DFT results

revPBE run on BaSn5 (P6/mmm) finished: energy of formation = -0.3 eV/atom
PBE0 run on monoclinic CaSi2O5 finished: energy of formation = -3.0 eV/atom; vs expt.: CaSi2O5 (P-1): formation enthalpy -2483 kJ/mol (by high-temperature oxide melt calorimetry)
LDA run on LaCoGe3 (I4mm) finished: energy of formation = -0.7 eV/atom
r2SCAN+D3 run on gamma′-Fe4N (Pm-3m) finished: energy of formation = -0.1 eV/atom; vs expt.: formation enthalpy -2.6 kcal/mol (298 K)
r2SCAN run on FeSiO3 (Pbca) finished: energy of formation = -2.3 eV/atom; vs expt.: formation enthalpy -1194.4 kJ/mol (ferrosilite, 298.15 K)
rev-vdW-DF2 run on CsCl-type ScCu finished: energy of formation = -0.3 eV/atom
RPBE run on BaGd2ZnO5 (Pnma) finished: energy of formation = -2.6 eV/atom
B3LYP run on Re2C (P63/mmc) finished: energy of formation = 0.0 eV/atom
LDA run on C15 LaRu2 (Fd-3m) finished: energy of formation = -0.1 eV/atom
PBEsol run on GaCl3 (C2/m) finished: energy of formation = -1.1 eV/atom; vs expt.: formation enthalpy -525 kJ/mol (298 K, thermochemical tables)
BEEF-vdW, with its ensemble's spread run on LaOs2 (P63/mmc) finished: energy of formation = -0.1 eV/atom
PBEsol run on Cu4O3 (I41/amd) finished: energy of formation = -0.5 eV/atom